Calculated properties

RPA@r²SCAN gives IrNaS2 in P-3m1, trigonal an E_f of -0.9 eV atom⁻¹.
r²SCAN+rVV10 gives In3IrLa4 in Pmm2, orthorhombic an E_f of -0.6 eV atom⁻¹.
RPA@r²SCAN predicts that MoZr3 in Immm, orthorhombic has an E_f of 0.0 eV atom⁻¹.
r2SCAN predicts that YSF in Pnma (-1% biaxial strain in the (001) plane) has a calculated bandgap energy of 3.5 eV.
rVV10 predicts that ZnPbBr2I2 in C2/m, monoclinic has an electron effective mass m* of 0.34 m_e.
r2SCAN gives GaAl3N4 in P-43m an a of 4.401 Å, a density of 4.027 g/cm³, an average nearest-neighbor distance ⟨dNN⟩ of 1.899 Å, a shortest bond length from Al to its first coordination sphere of 1.891 Å and a largest Al–ligand distance in the first coordination shell of 1.891 Å.
mTASK predicts that tetragonal HfSrO3 in I4/mcm, tetragonal (-1.5% isotropic strain within the (110) plane) has a calculated minimum direct band gap of 5.795 eV. When HfSrO3 (Pnma) is measured, the band gap is 6.1 eV (film, spectroscopic ellipsometry).
PET-MAD-S 1.6 (machine-learned potential) predicts that ZnAgCsSe2 in I-4m2, tetragonal has a mean atomic volume of 27 Å³/atom.
LDA gives Ga6P5As in Pmm2, orthorhombic an E_f of -0.4 eV atom⁻¹.
N12 predicts that Zn2CdMgSe4 in R3m, rhombohedral has an electron effective mass m* of 0.11 m_e.
MACE-MPA-0 (machine-learned potential) gives Sn2CaSe3 in P-3m1, trigonal an E_f of -0.9 eV atom⁻¹.
PBEsol gives ScGaAl in Pmma an elastic Debye temperature θD of 482.5 K.
PBEsol predicts that GaMg2AgSe4 in I-42m, tetragonal has a harmonic average of the effective mass of holes over crystal directions of 0.409 m_e, a GH of 16.19 GPa, an aggregate Young's modulus Y (VRH) of 44.08 GPa, an elastic stiffness c11 of 67.48 GPa and an elastic stiffness c12 of 48.03 GPa.
optB88-vdW gives Ca2TeI2 in R-3m an elastic stiffness c13 of 10.46 GPa, an elastic stiffness c33 of 26.49 GPa, an elastic stiffness c44 of 7.43 GPa and a Hill-averaged Poisson ratio of 0.268.
PBEsol gives PdFe in I41/amd, tetragonal (-0.5% isotropic strain within the (001) plane) a magnetization M of 1.6 μB per atom. In experiments on unstrained Fe0.5Pd0.5 (alloy, Fm-3m), the saturation moment per atom is 1.586 μB.
HSE06 predicts that Sc2GeSb in R-3m, rhombohedral has a lowest Γ-point phonon frequency excluding acoustic modes (imaginary reported as negative) of 129.5 cm^-1.
PBEsol predicts that ZrVWSi6 in Fmm2 has a mean atomic volume of 14 Å³/atom.
LDA predicts that Fe7MnN2 in I4/mmm, tetragonal (remark: not the ground state) has a magnetization M of 1.9 μB per atom.
PET-MAD-S 1.6 (machine-learned potential) predicts that V3NbTa in Cm, monoclinic has a GH of 29.44 GPa, an aggregate Young's modulus Y (VRH) of 82.85 GPa, an ω_max(Γ) of the simulation cell of 230.6 cm^-1, an enthalpy of mixing ΔH_mix from the I4/m end members TaNb4 and TaV4 of 26.97 meV/atom, a Hill-averaged Poisson ratio of 0.407 and a longitudinal sound velocity vl (polycrystalline) of 4.536 km/s.
PET-MAD-S 1.6 (machine-learned potential) predicts that AlB2-type TiB2 (+2.4% biaxial strain in (10-10), no Poisson relaxation) (remark: without LO-TO splitting) has a highest Γ-point phonon frequency of 786 cm^-1.
r2SCAN predicts that Zn2Sr3Ba3 in Immm, orthorhombic has a density of 3.690 g/cm³, an average nearest-neighbor distance ⟨dNN⟩ of 3.592 Å, an a of 5.779 Å, a unit-cell parameter b of 5.795 Å, a c of 21.65 Å and an avg. distance from Sr to its 12 NNs of 4.116 Å.
SG4 gives V2WRu in Fm-3m (at 3 GPa) a DOS near EF (about ±0.2 eV) of 0.558 states/eV per atom and an average Fermi velocity of 3.361 10⁵ m/s.
r²SCAN+rVV10 predicts that BaGeN2 in P4/nmm has a mean atomic volume of 15 Å³/atom.
MACE-MPA-0 (machine-learned potential) gives La2PdIrIn4 in Amm2 an E_f of -0.6 eV atom⁻¹.
r2SCAN gives Cu4Mo in I4/mmm, tetragonal an E_f of 0.1 eV atom⁻¹.
PBEsol predicts that LiPt2Y in I4/mmm, tetragonal has an E_f of -0.9 eV atom⁻¹.
r²SCAN+D3(BJ) predicts that Sn3TiS4Se4 in P3m1, trigonal has a density of 4.910 g/cm³, an average nearest-neighbor distance ⟨dNN⟩ of 2.544 Å, an a of 7.411 Å, a c of 6.031 Å and a ⟨d⟩ from the Ti site to its 6 NNs of 2.545 Å.
PBEsol predicts that ZnCdRb2P2 in P-6m2, hexagonal has a mean atomic volume of 28 Å³/atom.
DD-r²SCANH gives MgBaO2 in P4/nmm, tetragonal a calculated minimum direct band gap of 5.552 eV.
r²SCAN+SOC predicts that InRu2LuY2 in I4/mmm, tetragonal has an E_f of -0.5 eV atom⁻¹.
HSE06 predicts that MgHgTe2 in P-4m2 (+1% biaxial strain in the (001) plane, other dimensions held) has a calculated minimum direct band gap of 1.304 eV, a strain energy of 1.780 meV/atom and an average in-plane normal stress (+ tensile, − compressive) of 0.809 GPa.
LDA gives AuAs in Cmcm, orthorhombic a DOS near EF (about ±0.2 eV) of 0.361 states/eV per atom and an average Fermi velocity of 6.523 10⁵ m/s.